DFT results

AlP₂O₅N (Fmm2) by r²SCAN → ε∞ (r2SCAN) 2.04
TiSiF₆ (R3̄) by r²SCAN+U → volume per atom 12 Å3/atom
zinc hydroxyphosphate (P1̄) by HSE06 → theoretical VBM–CBM gap 5.4 eV
BaLiP (P6₃/mmc) by r²SCANh → theoretical VBM–CBM gap 1.8 eV
PdGa (P213) by r²SCAN → bulk elastic modulus 148 GPa
K₃FeO₄ (C2/c) by r²SCAN+U → max. atomic moment 3.59 μB, volume magnetization μ0M 0.00 T, energy gain of the FM state over the most stable alternative spin configuration -26 meV per magnetic atom
molybdenum trioxide (P2₁/c) by HSE06 → theoretical VBM–CBM gap 3.2 eV [experiment: MoO3 (α): band gap = 3.0 eV (approximate, reported values vary from 2.7 to 3.2 eV)]
anatase HfO2 (I41/amd) by r²SCANh → theoretical VBM–CBM gap 5.9 eV [experiment: HfO2 (phase not stated): band gap = 5.68 eV (approximate value)]
Ga₂LiBrCl₆ (P1) by r²SCAN+rVV10 → formation enthalpy -1.5 eV atom⁻¹
NiAs₂O₄ (P4₂/mbc) by r²SCAN → formation enthalpy -1.3 eV atom⁻¹
Mn₂Li₂OSe₂ (I4/mmm) by r²SCAN → theoretical VBM–CBM gap 1.5 eV
LiAlC₂N₄ (C2/m) by HSE06, on the structure from r²SCAN, of the electrons alone, at long wavelengths → index of refraction calculated with HSE06 1.848, HSE06 birefringence 0.582
HgAs (Pbca) by r²SCAN → volume per atom 26 Å3/atom
BeFeN2 (Pna21) by r²SCAN → volume per atom 9 Å3/atom
BaLiAs (P6₃/mmc) by the RPA on formation and cohesion (on PBEsol's orbitals) (remark: from grey As) → formation energy E_f at the RPA level -1.15 eV atom⁻¹
Sc6RuPtGa (Immm) by r²SCAN → max. atomic moment 0.04 μB, volume magnetization μ0M 0.03 T, absolute DOS spin polarization at EF 0.0 %, energy gain of the FM state over the most stable alternative spin configuration 0.2 meV per magnetic atom
Ir₃Rh₂Ru₂Re (Cmmm) by PBE → volume per atom 14 Å3/atom
KCrO2 (R-3m) by HSE06 → theoretical minimum direct energy gap 4.93 eV
Mn₂CsAsTe (I4mm) by r²SCANh → energy gap at the r²SCANh level 1.77 eV, difference between the direct and fundamental band gaps (r2SCANh) 0.09 eV
MgCsSbF₆ (F4̄3m) by HSE06 → theoretical minimum direct energy gap 5.92 eV, mass per unit volume 4.18 g/cm^3
MgDy₂Ge₂ (P4/mbm) by PBE → formation enthalpy -0.8 eV atom⁻¹
Bi₂BaF₈ (R3̄m) by PBE → total magnetic moment per atom 0.0 μ_B/atom
CuCsF₆ (R3̄m) by r²SCAN → mass per unit volume 3.81 g/cm^3, crystal binding energy relative to isolated atoms 2.87 eV atom⁻¹
IrMn₂Ge₂ (Pmma) by a learned potential, on a structure that the potential relaxed and DFT didn't → V_MLIP (MLIP-relaxed geometry, not DFT-relaxed) 15.13 Å3/atom, ΔEf with both energy and relaxation from an ML potential instead of DFT -0.200 eV atom⁻¹, machine-learned force field energy above the hull of competing phases (MLFF-optimised geometry, not optimised by DFT) 84 meV per atom
yttrium fluoride (Pnma) by PBE → formation enthalpy -4.1 eV atom⁻¹ [experiment: formation enthalpy = -1718 kJ/mol (298.15 K, calorimetry)]
ThRb₂F₆ (P6̄2m) by HSE06 → formation enthalpy -3.7 eV atom⁻¹
MgB₂C₂ (Pnnm) by AFQMC on cohesion (with the RPA's size correction) → AFQMC cohesive energy 5.92 eV atom⁻¹, correlation fraction of the cohesive energy (E_coh^corr/E_coh) 26 %
Co2TiO5 (Cc) by r²SCAN+rVV10 → mass per unit volume 5.53 g/cm^3, energy relative to competing phases 68 meV per atom, crystal binding energy relative to isolated atoms 5.71 eV atom⁻¹
CdNaKTe₂ (P3m1) by r²SCAN → mass per unit volume 4.14 g/cm^3, energy relative to competing phases 18 meV per atom, crystal binding energy relative to isolated atoms 2.47 eV atom⁻¹
SrCO3 (R32) by HSE06 → theoretical minimum direct energy gap 6.53 eV, mass per unit volume 3.37 g/cm^3, energy relative to competing phases 38 meV per atom [experiment: SrCO3 (strontianite, Pnma): density = 3.8 g/cm³ (specific gravity of mineral)]
Li₂ZnB₂O₅ (Cmc2₁), gap: HSE06, wavelength: 589, thickness: 500 by r²SCAN with independent particles and HSE06's gap, where absorption reaches 1 per μm (remark: by direct transitions alone, 0.75 eV above the indirect gap) → absorption onset (α = 1 μm⁻¹) 5.83 eV
Dion–Jacobson layered perovskite Ta₂LaCsO₇ by HSE06 → theoretical minimum direct energy gap 4.09 eV, mass per unit volume 7.12 g/cm^3, energy relative to competing phases 4 meV per atom